First-principles data

## Al₄Fe₃Mn₂ in P3̄m1, trigonal, at 12 GPa
PET-OMat-S (machine-learned potential) results
cell volume per atom: 11.5 Å3/atom

## CoPt₃V₄ in P4/mmm, tetragonal
DFT (PBEsol) results
cell volume per atom: 13.5 Å3/atom

## PdSc₂Si₂ in C2/m, monoclinic, +1.2% strain applied along the [001] axis
DFT (PBEsol) results
cell volume per atom: 17.0 Å3/atom

## PdCs₂S₂ in Cmc2₁, orthorhombic
r2SCAN meta-GGA results
cell volume per atom: 30.4 Å3/atom

## RhKCs₂F₆ in Fm3̄m, cubic
MS2 results
cell volume per atom: 18.9 Å3/atom

## Pb₂STe in R3̄m, rhombohedral, R3m ordered phase, 50% dissimilar pairs
PET-OMAD-S (machine-learned potential) results
cell volume per atom: 29.4 Å3/atom

## tetragonal RhTi, under biaxial strain of -1% in the (001) plane
CHGNet 0.3.0 (machine-learned potential) results
cell volume per atom: 15.0 Å3/atom
measured: unstrained RhTi (P4/mmm): volume = 14.60 Å³/atom (diffraction)

## AlPdLa in P6̄m2, hexagonal
SevenNet-0 (machine-learned potential) results
remark: doubtful: it relaxed to a cell whose proportions differ from the given one's by over 8%
cell volume per atom: 23.1 Å3/atom

## Ir₂La₂MgLiSi₄ in C222, orthorhombic
DFT (PBEsol) results
cell volume per atom: 17.8 Å3/atom

## CoUPbBaO₆ in P4/nmm, tetragonal
DFT (PBEsol) results
cell volume per atom: 14.4 Å3/atom

## GeSi₃C₃ in R3m, rhombohedral, at 2.5 GPa
r2SCAN meta-GGA results
cell volume per atom: 12.0 Å3/atom

## CoYCa in Cmcm, orthorhombic, AFM stacking of FM (100) layers
DFT (PBEsol) results
cell volume per atom: 25.8 Å3/atom

## InS in P63/mmc, at 2 GPa
HSE06+D3 results
cell volume per atom: 25.2 Å3/atom
measured: InS (Pnnm) at ambient pressure: volume = 23.29 Å³/atom (diffraction)

## Zn₂MgSe₃ in P3̄m1, trigonal
vdW-DF-cx results
cell volume per atom: 19.7 Å3/atom

## Ni₂FeTi in I4/mmm, tetragonal
WC results
cell volume per atom: 11.5 Å3/atom

## GaLi₃Zr₂ in Fmmm, orthorhombic
DFT (PBEsol) results
cell volume per atom: 17.2 Å3/atom

## BaO in P6₃mc, hexagonal
r2SCAN meta-GGA results
cell volume per atom: 24.3 Å3/atom

## TiZrPb₂O₆ in Pmm2, orthorhombic
MACE-MPA-0 (machine-learned potential) results
remark: doubtful: it relaxed to a cell whose proportions differ from the given one's by over 8%
cell volume per atom: 14.7 Å3/atom

## CdLi₄N₂ in C2/m, monoclinic, under biaxial strain of -2.4% in the (0001) plane
r2SCAN+D4 results
cell volume per atom: 10.5 Å3/atom

## Ru₂Cr in C2/m, monoclinic, under biaxial strain of -2.4% in the (001) plane
PET-OMat-S (machine-learned potential) results
cell volume per atom: 12.8 Å3/atom

## ZrSe₃ in Cmcm, orthorhombic, at 3 GPa
r2SCAN+D3(BJ) results
cell volume per atom: 22.8 Å3/atom
measured: ZrSe3 (P21/m) at ambient pressure: volume = 23.89 Å³/atom (diffraction)

## Bi₂CoZr₃Hf₃ in P6̄2m, hexagonal, under biaxial strain of +1% in the (0001) plane
DFT (PBEsol) results
cell volume per atom: 21.3 Å3/atom

## Bi2O2Te in I4/mmm, +0.5% uniaxial strain along [110]
r2SCAN meta-GGA results
cell volume per atom: 20.4 Å3/atom

## CdZnAg₂Pd₄ in P4/mmm, tetragonal
r2SCAN+SOC results
cell volume per atom: 15.8 Å3/atom

## Zn₂Al₂Au₂Sc₃ in Cm, monoclinic
vdW-DF3-opt2 results
cell volume per atom: 17.8 Å3/atom

## C₂H₆Se₆ in P2₁/c, monoclinic, -1.5% strain applied along the [010] axis
r2SCAN+D3(BJ) results
cell volume per atom: 18.5 Å3/atom

## NbTi₂CrN₄ in I4̄m2, tetragonal
r2SCAN meta-GGA results
cell volume per atom: 9.8 Å3/atom

## InYBi₂O₆ in Pc, monoclinic, under biaxial strain of -1.2% in the (001) plane
DFT (PBEsol) results
cell volume per atom: 14.4 Å3/atom

## Ir₂InYO₇ in Imma, orthorhombic
r2SCAN meta-GGA results
cell volume per atom: 11.6 Å3/atom

## NaCl-type HgSe, at 1.5 GPa
mBEEF results
cell volume per atom: 23.1 Å3/atom
measured: HgSe (F-43m) at ambient pressure: volume = 28.07 Å³/atom (diffraction)

## Ag₃K₂CsC₆ in C2/m, monoclinic
HSE06 hybrid DFT results
cell volume per atom: 27.2 Å3/atom

## WNi2 in Cmcm, +2% biaxial strain in the (001) plane
r2SCAN meta-GGA results
cell volume per atom: 12.5 Å3/atom